{"compound": "SnBr2I2", "space_group": "C2/c, monoclinic", "system": "at 1.5 gigapascals", "method": "HSE06+D3(BJ)", "volume per atom [Å^3/atom]": 34.7}
{"compound": "YbMg2Sb2", "space_group": "P-3m1, trigonal", "measured": "volume = 28.24 Å³/atom (diffraction)", "method": "DFT-r2SCAN", "volume per atom [Å^3/atom]": 27.9}
{"compound": "CaSe2", "space_group": "C2/c", "method": "SOGGA11-X", "volume per atom [Å^3/atom]": 26.7}
{"compound": "Ca4Ga2Al", "space_group": "R-3m", "method": "BEEF-vdW", "volume per atom [Å^3/atom]": 28.6}
{"compound": "CsRb2Ir3S6", "space_group": "Cm, monoclinic", "system": "biaxially strained by +1% in the (001) plane", "method": "PET-MAD-S 1.6+D3(BJ) (machine-learned potential)", "volume per atom [Å^3/atom]": 21.6}
{"compound": "YNi2SiP", "space_group": "Fmm2, orthorhombic", "method": "rMS-RPBEl", "volume per atom [Å^3/atom]": 14.4}
{"compound": "NiCdGa", "space_group": "Amm2, orthorhombic", "method": "r2SCAN+rVV10", "volume per atom [Å^3/atom]": 16.7}
{"compound": "CuScSe2", "space_group": "P4/mmm, tetragonal", "method": "PET-OMat-S (machine-learned potential)", "volume per atom [Å^3/atom]": 19.6}
{"compound": "infinite-layer CaCuO2", "system": "-2% uniaxial strain parallel to [100]", "method": "DFT-r2SCAN", "volume per atom [Å^3/atom]": 11.5}
{"compound": "In3Al2P4Sb", "space_group": "R3m", "method": "DFT-HSE06", "volume per atom [Å^3/atom]": 25.1}
{"compound": "Nb3C2", "space_group": "R-3c, rhombohedral", "method": "DFT-PBEsol", "volume per atom [Å^3/atom]": 12.7}
{"compound": "BiInS3", "space_group": "Cmc21", "method": "MACE-MPA-0+D3(BJ) (machine-learned potential)", "volume per atom [Å^3/atom]": 26.7}
{"compound": "Pd6In3Hf2Ga", "space_group": "Cmmm, orthorhombic", "method": "DFT-HSE06", "volume per atom [Å^3/atom]": 17.4}
{"compound": "PbGe2Si2", "space_group": "Imm2, orthorhombic", "method": "r2SCAN+SOC", "volume per atom [Å^3/atom]": 24.6}
{"compound": "CaLaZnIn", "space_group": "F-43m", "method": "MS-PBEl", "volume per atom [Å^3/atom]": 28.3}
{"compound": "Ta5Fe", "space_group": "P4/mmm, tetragonal", "system": "biaxially strained by +1.2% in the (100) plane", "method": "DFT-PBEsol", "volume per atom [Å^3/atom]": 16.6}
{"compound": "Li3SbSe4", "space_group": "I-42m, tetragonal", "method": "DFT-r2SCAN", "volume per atom [Å^3/atom]": 25.3}
{"compound": "ZrVAs2", "space_group": "P63mc, hexagonal", "method": "SevenNet-l3i5 (machine-learned potential)", "remark": "not the ground state", "volume per atom [Å^3/atom]": 18.6}
{"compound": "YTi2", "space_group": "R-3m, rhombohedral", "method": "DFT-PBEsol", "volume per atom [Å^3/atom]": 20.7}
{"compound": "Ta3W5", "space_group": "Im-3m, cubic", "method": "DFT (LDA)", "volume per atom [Å^3/atom]": 15.9}
{"compound": "Cd2Hg2ZnSe5", "space_group": "R3m, rhombohedral", "system": "biaxially strained by +1.2% in the (10-10) plane", "method": "r2SCAN0", "volume per atom [Å^3/atom]": 27.8}
{"compound": "Zr2PdN", "space_group": "R3m, rhombohedral", "method": "r2SCAN+rVV10", "volume per atom [Å^3/atom]": 15.6}
{"compound": "SrAuAs", "space_group": "P63/mmc, hexagonal", "method": "DFT-PBEsol", "volume per atom [Å^3/atom]": 24.0}
{"compound": "Ga2AlPSb2", "space_group": "I-4m2, tetragonal", "method": "PET-OMat-S (machine-learned potential)", "volume per atom [Å^3/atom]": 21.5}
{"compound": "RbPtO6Cl", "space_group": "P312, trigonal", "system": "+1% uniaxial strain parallel to [0001]", "method": "SevenNet-0 (machine-learned potential)", "volume per atom [Å^3/atom]": 15.5}
{"compound": "Mg2HgZnS4", "space_group": "P3m1, trigonal", "system": "at 4 gigapascals", "method": "MACE-MPA-0 (machine-learned potential)", "volume per atom [Å^3/atom]": 22.0}
{"compound": "gamma-InSe", "space_group": "R3m, rhombohedral", "system": "+1.5% uniaxial strain parallel to [1-100]", "method": "PBEsol+D3", "volume per atom [Å^3/atom]": 28.6}
{"compound": "Zr3PdPt2Zn3In3", "space_group": "Imm2, orthorhombic", "method": "PET-OMAD-S (machine-learned potential)", "volume per atom [Å^3/atom]": 17.5}
{"compound": "Cs3In2I5", "space_group": "C2/m, monoclinic", "method": "DFT-HSE06", "volume per atom [Å^3/atom]": 52.7}
{"compound": "Mg3HgSSe3", "space_group": "Amm2, orthorhombic", "method": "DFT (LDA)", "volume per atom [Å^3/atom]": 25.2}
{"compound": "YSc2InN4", "space_group": "P4/mmm, tetragonal", "system": "biaxially strained by -1% in the (001) plane", "method": "DFT-PBEsol", "volume per atom [Å^3/atom]": 12.2}
{"compound": "InAl4P3As2", "space_group": "I-4m2", "method": "DFT-r2SCAN", "volume per atom [Å^3/atom]": 22.4}